Simulation summary

We ran DFT-LDA on neutral Li at an interstitial site (Li_i) in wurtzite CSi (36 atoms per supercell) and found that its theoretical largest spacing between adjacent energy levels near the Fermi level is 2.138 eV and its theoretical gap between the highest occupied and lowest unoccupied levels is 0.000 eV. When undoped CSi (2H, P63mc) is measured, the band gap is 3.2 eV.

When the intermetallic Fe3Sn (1 1 0) surface (space group Fm-3m) (thickness t = 6.3 Å) is calculated with DFT (PBEsol), the average nearest-neighbor distance is 2.520 Å, the z_max − z_min of the slab's atomic positions is 4.761 Å and the shortest interatomic distance d_min is 2.471 Å.

We ran PBE+D3(BJ) on minrecordite C2CaO6Zn and found that its mixing enthalpy with respect to R-3c CaCO3 and R-3c ZnCO3 is 3.837 meV/atom.

When the CoGeNiSi (0 1 0) surface (space group Pmc21) (thickness t = 17.5 Å) is calculated with vdW-DF2, the electron work function is 4.20 eV.

When the (110) surface of thortveitite (Sc2Si2O7) (space group C2/m) (15.4 Å film) is calculated with DFT (PBE), the specific surface energy is 0.80 J/m^2.

When the (001) surface of RuCoSi2 (space group P21) (4.6 Å film) is calculated with MACE-MPA-0 (machine-learned potential), the specific surface energy is 1.82 J/m^2.

When γ-O2Te is calculated with PET-OMat-S (machine-learned potential), the volume per atom is 17.0 Å³/atom. Measurements on it find a volume of 15.23 Å³/atom (diffraction).

We ran MACE-MPA-0 (machine-learned potential) on a neutral O vacancy (VO) in CsOs2O6 (cesium osmium oxide) (space group I41/amd) (36 atoms per supercell, pure elements as reference) and found that its energy of formation is 3.18 eV.

When the N2OTi2 (0 1 0) surface (space group Cmc21) (thickness t = 9.0 Å) is calculated with DFT-LDA, the electron affinity is 2.89 eV.

When a neutral S vacancy (VS) (4-fold site) in Li6S8SiW (space group P-42m) (32 atoms per supercell) is calculated with PBE+rVV10L (remark: doubtful: the average over energy may be far from the value at the Fermi level itself, and can even change the other way), the DOS near EF (about ±0.4 eV) is 0.292 states/eV per atom.

We ran PET-OMat-S (machine-learned potential) on intermetallic ThCoSn (space group P-62m) and found that its ΔHf is -0.53 eV atom⁻¹.

When an isolated sheet of CdCl2-type Cl2Co (3-layer slab) is calculated with r2SCAN+rVV10, the net magnetic moment μ is 1.00 μB per atom.

We ran DFT (PBE) on a neutral Ir vacancy (VIr) in KIr4O8 (potassium iridium oxide) (space group I4/m) (26 atoms per supercell) and found that its DOS near EF (about ±0.4 eV) is 0.562 states/eV per atom.

We ran r2SCAN meta-GGA on the (111) surface of L12 FeNi3 (space group Pm-3m) (6.0 Å film) and found that its electron work function is 5.09 eV.

We ran rVV10 on a (11-20) slab of YAlInN3 (yttrium aluminum indium nitride) (space group P3m1) (thickness t = 9.7 Å) and found that its theoretical lowest direct bandgap is 0.471 eV.

We ran DFT (PBE) on In3AlN4 (indium aluminum nitride) (space group Cm) and found that its volume per atom is 14.5 Å³/atom.

When a (0 0 1) slab of erlichmanite (OsS2) (thickness t = 5.6 Å) is calculated with r2SCAN meta-GGA, the average nearest-neighbor distance is 2.261 Å, the z_max − z_min of the slab's atomic positions is 4.080 Å and the shortest interatomic distance d_min is 2.258 Å.

We ran HSE06 hybrid DFT on a sheet of SbVC2 (space group R3m) (2 layers) (remark: doubtful: the step to a band edge, which was taken from another method's bands, may not hold here) and found that its theoretical lowest direct bandgap is 1.585 eV.

When the intermetallic PtPdZn2 (1 1 0) surface (space group Pmmm) (thickness t = 8.7 Å) is calculated with DFT (PBE) (remark: doubtful: it includes the strain energy of another functional's geometry), the specific surface energy is 1.14 J/m^2.

When a Fe dopant on a Mo site (FeMo) (site 1 of 2) in C2MoSi (space group P3m1) (1 of 8 replaced) is calculated with DFT (PBE), the DOS near EF (about ±0.4 eV) is 0.394 states/eV per atom.

We ran DFT (PBEsol) on the CHfNZr (11-20) surface (space group R3m) (thickness t = 4.9 Å) and found that its specific surface energy is 3.50 J/m^2.

When an isolated sheet of MoSSe (space group Pm) (1L nanosheet) is calculated with PBE+D3(BJ) (remark: doubtful), the ionization energy is 5.97 eV.

When Cd2AsPSe6 (space group R3) is calculated with rVV10, the GH is 14.78 GPa, the polycrystalline Young's modulus (Hill) is 38.16 GPa, the maximum phonon frequency at Γ (simulation cell) is 393.7 cm⁻¹, the mixing enthalpy with respect to R-3 CdPSe3 and R-3 CdAsSe3 is 2.756 meV/atom and the Poisson's ratio (Voigt–Reuss–Hill average) is 0.291.

When the Pb2S2SeSn (11-20) surface (space group P3m1) (thickness t = 8.5 Å) is calculated with DFT (PBE), the electron affinity is 3.34 eV.